Computed values

* Cd₅Se₄I₂ (Pm): optB86b-vdW mass per unit volume 5.38 g/cm3, decomposition energy (negative if stable) 37 meV atom⁻¹
* Tb₃Te₄Br (Pnma): r²SCAN, quasi-harmonic to first order r²SCAN orientation-averaged coefficient of linear thermal expansion at 300 K 13.4 ×10⁻⁶ K⁻¹, thermodynamic Gruneisen parameter γth at T = 300 K from the r2SCAN meta-GGA 1.31, αV BT (300 K, r²SCAN) 1.66 MPa/K, coefficient of thermal expansion αa in the a direction at 300 K calculated with r2SCAN 6.4 ×10⁻⁶ K⁻¹, r2SCAN b-axis CTE at 300 K 12.2 ×10⁻⁶ K⁻¹, axial thermal expansivity (1/c)(dc/dT) at 300 K from the r2SCAN meta-GGA 21.7 ×10⁻⁶ K⁻¹
* VMnCo₃Sn (P-3m1): r²SCAN E_form -0.14 eV per atom
* Ce₂N₂S (P-3m1): r²SCAN bulk modulus K 122 GPa
* Ba₂PbSnO₆ (Fm-3m): r²SCAN atomic volume 14.9 Å3/atom
* CsAuS₂ (P4/mbm): r²SCAN mass per unit volume 5.54 g/cm3, cohesive energy Ec 3.22 eV per atom
* Li₃Cu₂In₅O₁₀ (R-3m): r²SCAN mass per unit volume 6.13 g/cm3, decomposition energy (negative if stable) 28 meV atom⁻¹, cohesive energy Ec 4.33 eV per atom
* TmTl₃ (Pm-3m): r²SCAN mass per unit volume 12.52 g/cm3, decomposition energy (negative if stable) -1 meV atom⁻¹, electronic density of states at the Fermi level N(EF) 0.49 per eV per atom
* NbOF₃ (Cm): r²SCAN ion-clamped dielectric constant 3.06
* AlBO₃ (R-3c): r²SCAN with independent particles and HSE06's gap Abbe value 74.3
* NaLi₂Br₃ (Cmc2₁): r²SCAN static εr 4.5
* AlVO4 (C2/m): r²SCAN E_form -2.85 eV per atom
* Cs3Sb2I7Br2 (C2): r²SCAN E_form -1.05 eV per atom
* CaHSeI (Ima2): r²SCAN+rVV10 bulk modulus K 18 GPa
* L12 MnNi₃ (Pm-3m): r²SCAN current spin polarization 56 %, lowest intraband plasma frequency over all polarization directions 5.90 eV, intraband plasma frequency maximised over crystal directions 5.90 eV, ρλ 9.5 10⁻¹⁶ Ω m², ρ × λ (best axis) 9.5 10⁻¹⁶ Ω m², worst-axis ρλ product 9.5 10⁻¹⁶ Ω m²
* LiNiO2 (I41/amd): r²SCAN+U E_form -1.48 eV per atom; vs experiment: LiNiO2 (R-3m): formation enthalpy -593.2 kJ/mol (powder, 298 K, high-temperature oxide melt drop solution calorimetry)
* Na3NbO4 (I-43m): r²SCAN E_form -2.43 eV per atom
* Rb2AuAs (Cmcm): DD-r²SCANH with spin-orbit coupling computed VBM–CBM gap 1.89 eV
* Pr2MgAu5Hg2 (R-3m): PBEsol average linear CTE at 300 K from full quasi-harmonic PBEsol calculations 23.6 ×10⁻⁶ K⁻¹, proportion of the expansion from γ > 0 modes offset by γ < 0 modes at 300 K in PBEsol 0.0 %, mean linear CTE mismatch vs 21 × 10⁻⁶/K at 300 K (PBEsol) 2.4 ×10⁻⁶ K⁻¹
* MgIn₂Se₄ (R-3m): rev-vdW-DF2 atomic volume 27.6 Å3/atom
* AgPbF3 (R3c): r²SCAN+rVV10 mass per unit volume 8.00 g/cm3, decomposition energy (negative if stable) 28 meV atom⁻¹, cohesive energy Ec 3.77 eV per atom
* Zr5Ti (P-62m): PBEsol, at 300 K with vibrations PBEsol volume at 300 K including vibrational effects 21.63 Å3/atom
* SiI₂ (P-3m1): r²SCAN+rVV10 magnetic moment 0.00 μB/atom
* PbBiO2Cl (Cmcm): r²SCAN (remark: without LO-TO splitting) highest phonon wavenumber at q = 0 (without LO–TO splitting) 540 cm-1